Computed values

At the PBE level, the B19 MoIr (011) surface shows a workfunction of 4.6 eV.

At the r2SCAN level, CsIrGe (space group Cmcm, #63) shows a computed electronic band gap of 0.0 eV.

According to r2SCAN, Zr3Sn8O22 (space group C2/m, #12) has a computed smallest direct band-gap energy Eg,dir of 3.06 eV.

According to r²SCAN+rVV10, B2AsP (space group R3m, #160) has a density of 4.20 g/cc, an E_hull (compound itself excluded from the hull) of 25 meV per atom and an atomisation energy per atom of 5.09 eV per atom.

At the HSE06 level, K4TeI2 (space group P-3m1, #164) shows a computed smallest direct band-gap energy Eg,dir of 3.38 eV.

At the DFT code (LDA) level, Ca on MgS-capped InP(110) (cap thickness: 2 atomic layers) shows an electron barrier height of 0.152 eV and an interface separation work (W_sep) of 1.26 J/m^2.

According to our DFT code (r²SCAN, Freysoldt), Sr–VO pair (threefold O site) in HfO2 at Δμ(O) = −3 eV (remark: Fermi level 2 eV below the conduction edge) has an energy of formation of 2.82 eV.

At the PBEsol level, LaMgAlS4 (space group Ama2, #40) shows a density of 3.42 g/cc.

At the r²SCAN+rVV10 level, cubic cesium strontium bromide shows a net magnetic moment μ of 0.0 μB per atom.

According to r2SCAN, K2ZrTeO6 (space group Fm-3m, #225) has a hydrogenic donor ionization energy ED of 25.44 meV, an effective donor Bohr radius aD of 16.2 Å and a static relative permittivity εr screening a point charge of 17.2.

According to r2SCAN, the Zr2Al5Sn (111) surface (space group P4/mmm, #123) has a surface energy σ of 1.4 J/m^2.

At the VASP (PBEsol) level, GeO2, doped with 10^15 cm⁻³ Ga, grown at 1000 °C with anion share 1 and 10^−0.3 bar of hydrogen, annealed at 430 °C (remark: hydrogen from H2 or its compound with the anion, whichever gives it the lower chemical potential) shows a position of the Fermi level at 300 K of 0.275 eV, an acceptor level measured from the valence-band edge of 0.112 eV, a log10 of the solubility limit in cm⁻³ of 20.66 and a chemical-potential supersaturation of -2.09 eV.

According to r²SCAN+rVV10, the AgAlSeS (101) surface (space group I2_12_12_1, #24) (atoms: as cut) has an ionization potential (semilocal DFT) of 5.33 eV and an E_vac − E_CBM (semilocal DFT) of 3.25 eV.

According to BEEF-vdW, ThAl4 (space group Imma, #74) (compare: mixture) has an E_f (BEEF-vdW) of -0.304 eV per atom, a σ(ΔEf) over the BEEF-vdW ensemble of 0.050 eV per atom, a spread in the energy relative to the mixture of competing phases of 14 meV per atom and an ensemble probability of stability against decomposition into its competing phases of 6 %.

At the r2SCAN level, CsLi2F3 (space group P4/mmm, #123) shows a net magnetic moment μ of 0.0 μB per atom.

At the DFT code (r²SCAN, Freysoldt) level, fourfold-coordinated vacancy adjacent to Zr in Y2O3 at Δμ(O) = −4 eV shows a thermal depth of the first trapped electron of 2.62 eV, an E_rel (first electron) of 1.01 eV, a correlation energy (U) of 0.919 eV and a binding energy (BE) of -0.552 eV.

At the r²SCAN+rVV10 level, titanyl sulfate (space group C2/c, #15) shows a formation energy of -2.2 eV per atom. When TiO(SO4) (phase not stated) is measured, the formation enthalpy is -1637 kJ/mol (298 K).

At the r²SCAN+rVV10 level, Ca3Be4Zn2As6 (space group P-3m1, #164) shows a volume of 19 Å³/atom.

At the r2SCAN level, the CsPd3Hg5 (0001) surface (space group P6/mmm, #191) (alternative slab cut) shows a surface energy σ of 0.4 J/m^2.

According to r²SCAN+rVV10, MoGeB (space group Cmcm, #63) has a formation energy of -0.1 eV per atom.

At the r2SCAN level, RbTaWO6 (space group Ima2, #46) shows a volume of 16 Å³/atom.

At the r2SCAN level, CsNa4LaO4 (space group P-3m1, #164) shows a formation energy of -1.8 eV per atom.

At the HSE06 level, Tl2ZrBr6 (space group P4/mnc, #128) shows a computed electronic band gap of 3.5 eV.

According to r2SCAN, phoenicochroite (basic lead chromate) has a volume of 16 Å³/atom. In experiments on it, the volume is 16.03 Å³/atom (diffraction).

At the r²SCAN+D4 level, GeS (space group P63mc) shows an interlayer sliding barrier of 1.19 meV/Å^2.

At the PBE level, PaPt (space group Pm-3m, #221) shows a formation energy of -0.7 eV per atom.

According to our DFT code (r²SCAN), C in Si(001) at +2% strain under Bi at Δμ = −0.48 eV has an excess surface free energy per unit area of 0.936 J/m^2, a critical Δμ for surface clearing of -1.05 eV, an averaged surface stress of -0.623 N/m, a distance in Δμ to the closest phase boundary of 0.38 eV and a segregation energy E_seg of -0.00572 eV.

According to r2SCAN, KNaSiH6 (space group F-43m, #216) has a density of 1.54 g/cc, an E_hull (compound itself excluded from the hull) of 15 meV per atom and an atomisation energy per atom of 2.47 eV per atom.

At the r²SCAN+rVV10 level, MgGeTe2 (space group P-3m1, #164) shows a formation energy of -0.5 eV per atom.

According to HSE06, V2Mo2O11 (space group P-1, #2) has a computed electronic band gap of 2.5 eV.

At the r²SCAN+rVV10 level, LiMgI3 (space group P-31m) shows a volume of 34 Å³/atom.

At the PET-MAD level, the TiAuAl (0001) surface (space group P6_3/mmc, #194) shows a MLIP molecular adsorption energy of H2 (MLIP-relaxed structures) of -0.35 eV.